{"compound": "8H-SiC", "space_group": "P63mc", "system": "+1% biaxial strain in the (0001) plane, other dimensions held", "method": "r²SCAN", "E_strain [meV atom⁻¹]": 3.907, "avg. in-plane stress (+ = tension) [GPa]": 6.045}
{"compound": "MgCoGa", "space_group": "No. 107", "method": "GGA-PBEsol", "electronic density of states near the Fermi level (within about 0.2 eV) [states/eV per atom]": 0.495, "Fermi velocity averaged over the Fermi surface [10⁵ m/s]": 3.980, "spin polarization near the Fermi level [%]": 23.38, "VRH shear modulus G [GPa]": 56.49, "polycrystalline Young's modulus (Hill) [GPa]": 139.9, "second-order elastic constant C11 [GPa]": 148.6}
{"compound": "Mg5TaO6", "space_group": "C2/m", "method": "DFT-LDA", "remark": "doubtful: a missing or small moment may come from starting with too little spin, or none", "ΔHf [eV/atom]": -2.72}
{"compound": "CaIn2O4", "space_group": "Cmcm", "system": "+1.5% biaxial strain in the (100) plane", "method": "r²SCAN", "remark": "without LO-TO splitting", "top zone-centre optical mode [cm^-1]": 605}
{"compound": "CsAsTe2", "space_group": "No. 160", "method": "AK13", "calculated band gap [eV]": 1.24}
{"compound": "Ga4Al3N7", "space_group": "R3m", "method": "PET-OMat-S (machine-learned potential)", "second-order elastic constant C44 [GPa]": 128.3, "isotropic Poisson ratio (VRH)": 0.209, "vL (polycrystal) [km s⁻¹]": 8.412, "aggregate shear-wave velocity VS [km s⁻¹]": 5.099, "θD from the mean sound velocity [K]": 801.5}
{"compound": "Co3N", "space_group": "P-6m2", "method": "RPA@PBEsol", "remark": "doubtful: it includes the strain energy of another functional's geometry", "ΔHf [eV/atom]": 0.22, "measured": "Co3N (P6322): formation enthalpy = 8.1 kJ/mol"}
{"compound": "Ta2Mo4CrWN4", "space_group": "I4mm", "method": "r²SCAN", "ΔHf [eV/atom]": -0.60}
{"compound": "Nb3AlCN", "space_group": "No. 164", "method": "r²SCAN", "electronic density of states near the Fermi level (within about 0.4 eV) [states/eV per atom]": 0.414}
{"compound": "Ga2SnS", "space_group": "I-42d", "method": "GGA-PBEsol", "K0 [GPa]": 51}
{"compound": "In2Al2PSb3", "space_group": "R3m", "system": "on the lattice of In2Ga2PSb3", "method": "GGA-PBEsol", "calculated band gap [eV]": 0.00}
{"compound": "Al4GaP3Se3", "space_group": "No. 25", "method": "GGA-PBEsol", "remark": "doubtful", "static dielectric constant": 10.3}
{"compound": "InGaS2", "space_group": "R3m", "system": "+1% uniaxial strain along [0001]", "method": "HSE12", "calculated smallest valence-to-conduction band gap at the same k-point [eV]": 2.386}
{"compound": "CaMnCoP2", "space_group": "No. 119", "method": "HSE", "second-order elastic constant C33 [GPa]": 92.22, "second-order elastic constant C44 [GPa]": 90.74, "isotropic Poisson ratio (VRH)": 0.145, "vL (polycrystal) [km s⁻¹]": 6.662, "aggregate shear-wave velocity VS [km s⁻¹]": 4.291, "θD from the mean sound velocity [K]": 579.0}
{"compound": "Zr3ScAg4Ga4", "space_group": "No. 12", "method": "HISS", "calculated band gap [eV]": 0.00}
{"compound": "Sn3STe2", "space_group": "No. 8", "method": "PET-OMat-S (machine-learned potential)", "frequency of the lowest Γ-point optical mode (negative values denote imaginary frequencies) [cm^-1]": 43.89}
{"compound": "Mo2SSe2Te", "space_group": "No. 160", "method": "r2SCAN+D3(BJ)-ATM", "ΔHf [eV/atom]": -0.68}
{"compound": "W2NbB2", "space_group": "No. 127", "method": "HSE", "calculated band gap [eV]": 0.00}
{"compound": "SrO", "space_group": "P63/mmc", "method": "HSE", "calculated band gap [eV]": 4.49, "measured": "SrO (phase not stated): band gap = 5.7 eV (indirect, approximate)"}
{"compound": "SrAl4O7", "space_group": "No. 15", "system": "ε_biax = -1% in the (001) plane", "method": "SCAN+rVV10", "E_strain [meV atom⁻¹]": 1.993, "avg. in-plane stress (+ = tension) [GPa]": -2.335}
{"compound": "PtSb2", "space_group": "No. 58", "method": "r²SCAN", "ΔHf [eV/atom]": -0.52, "measured": "PtSb2 (Pa-3): formation enthalpy = -159.6 kJ/mol (powder, high-temperature direct synthesis calorimetry)"}
{"compound": "Zr2CO", "space_group": "No. 160", "method": "r²SCAN", "calculated density [g/cm3]": 6.828, "mean nearest-neighbour distance [Å]": 2.287, "a [Å]": 3.225, "c-axis lattice parameter [Å]": 17.04, "Zr-site bond length averaged over the 6 nearest neighbours [Å]": 2.345}
{"compound": "TaHf2MoCo2", "space_group": "No. 42", "method": "GAM", "average volume per atom [Å^3/atom]": 16.1}
{"compound": "InGa6P5As2", "space_group": "No. 160", "method": "GFN1-xTB (tight binding)", "remark": "without LO-TO splitting", "top zone-centre optical mode [cm^-1]": 346}
{"compound": "InAl3N4", "space_group": "No. 38", "method": "r²SCAN", "average volume per atom [Å^3/atom]": 11.6}
{"compound": "Si2Ge3C", "space_group": "No. 44", "system": "shear strain of +1.5% between the [010] and [100] directions", "method": "TPSS", "calculated band gap [eV]": 0.00}
{"compound": "Mg6Hf2ZrIn3", "space_group": "No. 12", "system": "pressure: 4 GPa", "method": "HSE", "average volume per atom [Å^3/atom]": 20.2}
{"compound": "CaWO4", "space_group": "I41/a", "method": "RS-DDH", "calculated smallest valence-to-conduction band gap at the same k-point [eV]": 6.715}
{"compound": "Ca2Ge", "space_group": "No. 225", "method": "HSE", "calculated smallest valence-to-conduction band gap at the same k-point [eV]": 1.081}
{"compound": "VCrPt4", "space_group": "No. 47", "system": "under uniaxial strain of -1.5% in the [010] direction", "method": "r²SCAN", "remark": "doubtful", "first-shell Pt bond distance (max.) [Å]": 2.891, "mean lateral strain ε_lat [%]": 0.605}
{"compound": "211 MAX phase V2AlC", "system": "under uniaxial strain of +4.5% in the [1-100] direction", "method": "HSE", "average volume per atom [Å^3/atom]": 11.8}
{"compound": "CsHgBrI2", "space_group": "P21/m", "method": "PBEsol+D3(BJ)", "calculated band gap [eV]": 2.15}